Computed values

According to PET-OMat-S (machine-learned potential), Na3AgLi2Sb2 (P3m1) has a shear modulus (Hill average) of 9.34 GPa, a Young's modulus (Hill average) of 24.93 GPa, a highest zone-centre vibration of the computed cell of 326.2 cm⁻¹, a Poisson's ratio (Hill average) of 0.335, a longitudinal speed of sound in a polycrystal of 3.191 km/s and a transverse speed of sound in a polycrystal of 1.588 km/s.
According to rev-vdW-DF2, GaS (R-3m) (-1% [0001] uniaxial strain) (remark: without LO-TO splitting) has a highest zone-center phonon frequency of 354 cm⁻¹. In experiments on GaS (3R rhombohedral R-3m), the highest zone-centre phonon is 362 cm⁻¹ (film, Raman).
At the r2SCAN level, SbSO (I4/mmm) (+2% [110] uniaxial strain) shows a volume of 17.7 Å³ per atom.
According to SevenNet-l3i5 (machine-learned potential), SnHf2SiO8 (Immm) has a volume of 11.5 Å³ per atom.
According to BEEF-vdW, TaNb2Ag6In3 (Cmmm) has a volume of 19.5 Å³ per atom.
At the r2SCAN level, Mo3Ir (Pm-3n) (+1% [111] uniaxial strain) shows a volume of 15.4 Å³ per atom.
According to r2SCAN+rVV10, MgThI6 (P-31m) has a hole mass (harmonic mean over directions) of 1.221 m_e.
At the HSE06 level, CdZnSe2 (I-42d) shows a volume of 25.9 Å³ per atom.
At the HSE06 level, NbZn (P4/mmm) shows a lowest optical phonon at the zone centre (negative if imaginary) of 181.7 cm⁻¹.
According to BEEF-vdW, KO (P-62m) has a computed smallest direct gap of 2.160 eV.
At the PBEsol level, VIr5 (Cmmm) (remark: doubtful: it relaxed to a cell whose proportions differ from the given one's by over 8%) shows a density of states within about 0.4 eV of the Fermi level of 0.736 states/eV per atom.
According to r2SCAN+D4, MgCdZn2Se4 (P-42m) has a hole mass (harmonic mean over directions) of 0.345 m_e.